Calculated properties

In the lab, KN3 (I4/mcm) shows a formation enthalpy of -1.7 kJ/mol (298 K, tabulated standard enthalpy of formation). tetragonal potassium azide in I4/mcm was studied in HSE06, where its formation energy from the elements equals -0.1 eV per atom.
ZnB2N2 in R-3m was studied in r2SCAN+rVV10, where its spectral width of the transparent region above the lowest plasmon frequency equals 0.61 eV, its hyperbolic bandwidth equals 1.18 eV, its C*_ab equals 21, its CIELAB lightness equals 48, its colour coordinate a* equals -6 and its CIE 1976 colour parameter b* equals -20.
Within PBEsol, RbSrAu2Sb2 in P-3m1 is found to have an electron-phonon resistivity at 300 K of 21 uOhm cm.
Sr2ScAsO6 in Fm-3m (temperature: 300) was studied in PET-OMAD, anharmonic (SCPH), on a structure that the potential relaxed and DFT didn't, where its static ω_min in the supercell (SCPH, ML potential, T = 300 K) equals -21 cm-1, its SCPH static frequency of the lowest cell-doubling phonon at 300 K with an MLIP equals 65 cm-1, its σ^A (300 K, SCPH, MLIP, incl. zero-point motion) equals 0.22, its lowest temperature of dynamical stability from SCPH with an MLIP equals 370 K and its degree of anharmonicity σ at 300 K from SCPH with a machine-learning interatomic potential, neglecting zero-point vibrations equals 0.21.
Within HSE06, Ca2WO5 in P2_1/c is found to have a total (electronic + ionic) dielectric constant of 24.
Experimentally, Na2AuSb (Cmcm) has a volume of 25.62 Å³/atom (diffraction). Na2AuSb in R3m was studied in r2SCAN+rVV10, where its V/N equals 24 Å³ per atom.
RhBO3 in P63/m was studied in DD-r2SCANH with spin-orbit coupling, where its computed band gap E_g equals 3.3 eV.
SrCaSn in Pnma was studied in a learned potential, quasi-harmonic to first order, on a structure that the potential relaxed and DFT didn't, where its direction-averaged linear CTE at 300 K (MLIP) equals 16.7 ppm/°C, its Grüneisen parameter γ at 300 K (MLIP) equals 1.40, its thermal pressure coefficient at 300 K from a machine-learning potential equals 1.64 MPa/K, its lattice thermal expansion coefficient (1/a)(da/dT) at 300 K with an ML potential equals 17.6 ppm/°C, its linear thermal expansivity parallel to b at T = 300 K (machine-learned force field) equals 18.6 ppm/°C and its coefficient of linear thermal expansion parallel to c at 300 K (machine learning force field) equals 13.8 ppm/°C.